DFT results

calcium silicofluoride (R-3), ion: Mn2+ by a hybrid's calculation of manganese's light (HSE06 ΔSCF on r2SCAN+U's structure, scaled to measurement) => emission energy Eem of Mn²⁺ 2.55 eV
Mg5Zn3O8 (I4/mmm) by r2SCAN => bulk modulus 176 GPa
Ac4Co3WO12 (P21/c) by r2SCAN+U => magnetic moment 0.00 μB/atom
Gd3Ga5O12 (Ia-3d), neutral O vacancy by r2SCAN => net magnetic moment of the vacancy supercell relative to the pristine supercell 0.00 μ_B